Computed values

crystal; space group; case; functional; remark; result; experiment
hexagonal Na3Ca3AlAs4; P6_3mc; -; HSE06 hybrid DFT; -; formation energy -0.97 eV/atom; -
mullite-type Bi2Ga4O9; -; -; r2SCAN meta-GGA; -; bulk modulus 104 GPa; bulk modulus = 102 GPa (synchrotron powder XRD in diamond anvil cell)
Zr3TiPb2N2; P3m1; -; r2SCAN meta-GGA; -; "shear modulus 70 GPa; Young's modulus 178 GPa"; -
monoclinic Nd2(CN2)3; C2/m; -; r2SCAN meta-GGA; 4f moments left out; magnetic moment 0.00 μB/atom; -
monoclinic Ag2HgSiTe2S2; C2; -; r2SCAN meta-GGA; -; magnetic moment 0.00 μB/atom; -
orthorhombic ordered Mg0.5Hg0.5S; Pmn2_1; light: 450, lifetime: 1, gap: G0W0, bands: semilocal; G0W0 from r2SCAN, with r2SCAN's spin-orbit correction; -; calculated band gap in the cell 2.13 eV; -
monoclinic KNa3WO5; C2/m; -; r2SCAN meta-GGA; -; "density 4.24 g/cm³; energy above competing phases 1 meV/atom; cohesive energy 4.79 eV/atom"; -
cubic Hf4Ir7Si6; Im-3m; -; r2SCAN meta-GGA; -; density of Ir d states at the Fermi level 0.1961 per eV per Ir atom; -
tetragonal Li2CN2; I4/mmm; -; HSE06 hybrid DFT; -; calculated band gap 4.92 eV; -
monoclinic Cu2CdGeTe2S2(100) surface; C2; -; r2SCAN meta-GGA; -; surface energy 0.30 J/m2; -
monoclinic SrCaFe4O7; Cc; -; r2SCAN+U; -; calculated band gap 1.72 eV; -
Ruddlesden-Popper Sr3Fe2O6; -; -; r2SCAN meta-GGA; -; bulk modulus 120 GPa; -
Ti3Te4; P63/m; (21-31) surface; r2SCAN meta-GGA; -; work function 4.17 eV; -
triclinic Fe9Ga7O24; P1; -; HSE06 hybrid DFT; -; calculated band gap 3.49 eV; -
MgZn2-type Mo2Ni3Si; -; -; r2SCAN meta-GGA; -; volume 12.0 Å³/atom; -
Zr3ZnO; Cmcm; -; r2SCAN meta-GGA; -; volume 16.9 Å³/atom; -
hexagonal Zr5Al3N; P6_3/mcm; -; DFT-LDA; -; formation energy -0.81 eV/atom; -
NbCrSi; P-62m; -; r2SCAN meta-GGA; -; "shear modulus 113 GPa; Young's modulus 279 GPa"; -
monoclinic Bi2CoFeO6; Cm; -; HSE06 hybrid DFT; -; magnetic moment 0.00 μB/atom; -
tetragonal Hg2GeSiAs4; I-4; -; HSEsol; -; calculated band gap 0.16 eV; -
tetragonal CdInAlS4; I-4; -; r2SCAN meta-GGA; -; "shear modulus 20 GPa; Young's modulus 51 GPa"; -
cubic CaLa12Ni6; Im-3; -; r2SCAN meta-GGA; the magnetic order is undecided; magnetic moment 0.09 μB/atom; -
triclinic Mn2Fe3Cr(PO4)6(010) surface; P1; -; r2SCAN meta-GGA; -; surface energy 0.65 J/m2; -
rhombohedral NaInO2; R-3m; -; r2SCAN meta-GGA; -; "density 5.70 g/cm³; cohesive energy 4.17 eV/atom"; -